First-principles data

We ran GLLB-SC on ordered Mg0.25Zn0.75S0.5Se0.5 in P3m1 and found that its electron band mass is 0.19 m_e.
When ordered WS1.75Se0.25 in P3m1 (at 2 GPa) is calculated with PBE+D3(BJ), the electron band mass is 0.50 m_e.
When an ultrathin sheet of ordered WSe1.5S0.5 (+3% uniaxial strain along a shortest lattice vector) is calculated with GFN1-xTB (tight binding), the electron band mass is 0.43 m_e.
We ran mBJ on WZ indium monophosphide (-3% biaxial strain in the (11-20) plane) and found that its electron band mass is 0.23 m_e. Experimentally, InP (P63mc) has an electron mass of 0.078 m_e (nanostructure, along c, magneto-photoluminescence up to 29 T).
When Al2InPAs2 in I-4m2 (at 2 GPa) is calculated with TPSS (remark: doubtful), the electron band mass is 0.15 m_e.
When a sheet of Ge5SnO6 is calculated with DFT-r2SCAN, the electron band mass is 0.88 m_e.
When Zn2MgO3 in P6_3mc (at 12 GPa) is calculated with DFT-PBEsol, the electron band mass is 0.23 m_e.
We ran DFT-r2SCAN on In4YN5 in I4/m (-0.75% biaxial strain in the (001) plane) and found that its electron band mass is 0.13 m_e.
We ran DFT-PBE on KHAs2O6 in P21/c (+3.6% biaxial strain in the (100) plane, other dimensions held) and found that its electron band mass is 0.56 m_e.
When Ga3SeS2 in C2/m (+0.8% biaxial strain in the (010) plane) is calculated with DFT (LDA), the electron band mass is 0.15 m_e.
We ran DFT-PBE on AlGaScN3 in I4mm (remark: doubtful) and found that its electron band mass is 0.27 m_e.
When MgBaC2O6 in R-3m (+1.5% biaxial strain in the (10-10) plane) is calculated with DFT-PBE, the electron band mass is 0.96 m_e.